rev-vdW-DF2 gives W2MoS5Se in Cm (remark: doubtful) a m_e* of 0.60 mₑ.
PBEsol predicts that neutral antisite zinc on the germanium sublattice in LiNbO3-type ZnGeO₃ in R3c (40-atom cell) (remark: doubtful: the moment doesn't fit the electron count, so bands are partly filled on this k-mesh) has a cell spin magnetic moment of 1.89 μB and a maximum local spin moment of 0.125 μB.
PBE gives substitutional palladium on the rhodium site in rhombohedral Li₂RhPtGa₄ in R-3m (under +2% of biaxial strain in the (0001) plane ({111} on the underlying cubic axes), 25% Pd) a unit-cell edge length a of 4.428 Å, a cell parameter along the c axis of 21.09 Å, an average nearest-neighbor distance at the 8-coordinate dopant site of 2.710 Å and a lattice volume change on a per-atom basis of 0.245 %.
PBE predicts that a neutral selenium vacancy (site 1 of 3) in a sheet of Sn₂PtS₃Se₃ (27-atom cell, from the pure elements) has an energy of formation of 1.6 eV.
PBE gives orthorhombic Zr₃Cu₂Au₂Pb₂ in Amm2 (remark: doubtful: it includes the strain energy of another functional's geometry) an energy of mixing ΔE_mix (reference states: Zr₃Cu₄Pb₂ and Zr₃Au₄Pb₂, both in space group P-62m) of -2.072 meV/atom.
In experiments on BN (hexagonal layered, P63/mmc), the smallest direct gap is 6.36 eV (film, 300 K, photocurrent excitation spectroscopy). non-SCC DFTB+LJ (tight binding) predicts that a freestanding sheet of r-BN (4 layers) has a theoretical direct band gap of 3.938 eV.
Experimentally, Si0.5Ge0.5 (alloy, amorphous) has an optical gap of 1.45 eV (film, hydrogenated a-Si,Ge:H, about 50 at.% Ge, glow discharge, Tauc plot). HSE06@PBE gives zinc-blende SiGe a theoretical largest energy gap near the Fermi level of 1.100 eV and a theoretical energy gap between occupied and unoccupied states of 1.100 eV.
PBE gives the (11-20) facet of rhombohedral GaAlSb₂ in R3m (6.6 Å film) a VBM depth below vacuum of 4.7 eV.
r²SCAN+D3(BJ) predicts that neutral antisite tin on the tellurium sublattice in rhombohedral Sn₄S₄SeTe₃ in R3m (24-atom cell) has an electronic DOS in a window of about ±0.4 eV centered on the Fermi energy of 0.316 states/eV per atom.
PBE predicts that rhombohedral MgTiNi₂Bi₂ in R3m has a formation energy of -0.2 eV/atom.
LDA gives the (110) facet of tetragonal NaAgCl₂ in P4/mmm (11.0 Å film) an electron affinity of 4.2 eV.
PBEsol+D3(BJ) gives the (110) facet of cubic BP (6.4 Å film) a VBM depth below vacuum of 5.7 eV.
PBEsol gives the (11-20) facet of trigonal MgZnO₂ in P3m1 (4.9 Å film) an electron affinity of 3.5 eV.
r²SCAN+rVV10 gives the (001) facet of cubic FeRu in Fd-3m (7.3 Å film) (remark: not the ground state; doubtful) an electronic DOS in a window of about ±0.2 eV centered on the Fermi energy of 1.264 states/eV per atom.
As measured, Ni (Fm-3m) has a mean surface energy of 2.28 J/m² (crystal-vapor). r²SCAN gives the (10-10) facet of hcp Ni (16.9 Å film) (remark: doubtful: it includes the strain energy of another functional's geometry) a surface energy of 2.2 J/m2.
LDA predicts that the (010) facet of monoclinic Si₂GeN₄ in P2₁/m (4.4 Å film) has a nearest-neighbor distance averaged over all atoms of 1.690 Å, a distance between the top and bottom atomic planes of the slab of 3.627 Å and a minimum interatomic distance of 1.608 Å.